First-principles data

Q: What does PBEsol give for Ti2AgLaO6 (P4/mmm) (+3.6% equibiaxial strain in (001))?
A: The strain-induced change in total energy is 27.97 meV/atom and the average in-plane stress (σ_xx + σ_yy)/2 (tensile > 0) is 10.54 GPa.

Task: estimate the PBE result for ordered W0.75Mo0.25Si2 (C2/m) (uniaxial strain ε = +1.5% along [010]).
Answer: N(E) within ~0.4 eV of E_F 0.129 states/eV per atom

Q: What does PBE give for SrC2N2S2 (C2/c) (uniaxial strain ε = -1.6% along [010])?
A: The strain-induced change in total energy is 0.382 meV/atom and the tension-positive uniaxial stress is -0.384 GPa.

Q: What does r2SCAN0 give for ordered Sc0.5Al0.5N (P-3m1)?
A: The calculated smallest direct gap is 3.559 eV.

Q: What does SevenNet-0 (machine-learned potential) give for Hf2VCN2 (P-3m1)?
A: The average volume per atom is 11.1 Å^3/atom.

Q: What does PET-OMAD-S (machine-learned potential) give for Ba3GeSe4 (P4/mmm)?
A: The enthalpy of formation is -1.47 eV/atom.

Task: estimate the GFN1-xTB (tight binding) result for 3R-tungsten(IV) sulfide (R3m) (+1% equibiaxial strain in (10-10)) (remark: without LO-TO splitting).
Answer: ω_max(Γ) 442 cm⁻¹
In experiments on WS2 (P63/mmc), the highest zone-centre phonon is 438 cm⁻¹ (at 300 K, by infrared reflectance, on a pressed pellet).

Task: estimate the PBE result for NbMoCo6 (P-6m2) (-0.75% uniaxial strain along [0001]).
Answer: N(E) within ~0.2 eV of E_F 0.794 states/eV per atom, max. atomic spin moment m_s 0.457 μ_B, strain-induced change in total energy 1.008 meV/atom and tension-positive uniaxial stress -2.906 GPa

Task: estimate the PBEsol result for Ge3Si3C2 (Pmm2).
Answer: average volume per atom 15.6 Å^3/atom

Task: estimate the LDA result for SrRuO3 (I4/mcm).
Answer: N(E) within ~0.2 eV of E_F 0.806 states/eV per atom, spin polarization P close to the Fermi level -11.41 % and max. atomic spin moment m_s 0.594 μ_B
In the lab, SrRuO3 (Pnma) shows an ordered moment of 1.4 μB (for Ru, neutron powder diffraction).

Q: What does LDA give for Nb2TaCaO6 (Amm2) (remark: doubtful)?
A: The N(E) within ~0.2 eV of E_F is 0.314 states/eV per atom.

Q: What does LDA give for SnBa3I8 (P3m1)?
A: The calculated E_gap is 1.53 eV.

Task: estimate the SevenNet-0 (machine-learned potential) result for Pb2ZrTiO6 (P4mm).
Answer: average volume per atom 14.4 Å^3/atom

Task: estimate the PBEsol result for NiAuCu2In2 (P3m1).
Answer: N(E) within ~0.2 eV of E_F 0.293 states/eV per atom

Q: What does HSE06 give for ordered Zr0.5Ti0.5S2 (P-4m2)?
A: The calculated E_gap is 1.03 eV.

Q: What does PET-OMat-S (machine-learned potential) give for Zr3HfO8 (P-4m2)?
A: The average volume per atom is 11.5 Å^3/atom.